According to HSE06+D3, RbOs2O6 [Fd-3m] has a formation energy of -1.08 eV atom⁻¹.

Experimentally, FeTe2 (Pnnm) has a volume of 21.44 Å³/atom (diffraction). At the vdW-DF2 level, marcasite iron ditelluride [Pnnm] shows a volume per atom of 24.2 Å³/atom.

Experiment gives ZnSb (Pbca) a shear modulus of 32.16 GPa (single crystal, 300 K, Hill average of ultrasonic elastic constants), a Young's modulus of 80.6 GPa (single crystal, 300 K, Hill average of ultrasonic elastic constants) and a Poisson's ratio of 0.253 (single crystal, 300 K, Hill average of ultrasonic elastic constants). According to AM05, orthorhombic zinc monoantimonide [Pbca] has a shear modulus (isotropic average) of 31.4 GPa, an E (polycrystalline average) of 78.8 GPa, a ν (polycrystalline) of 0.254, a C11 of 94.3 GPa, a C12 of 32.5 GPa and a C13 of 32.2 GPa.

As measured, BaZrO3 (Pm-3m) has a volume of 14.73 Å³/atom (diffraction). According to r²SCAN0, cubic perovskite barium zirconate has a volume per atom of 14.6 Å³/atom.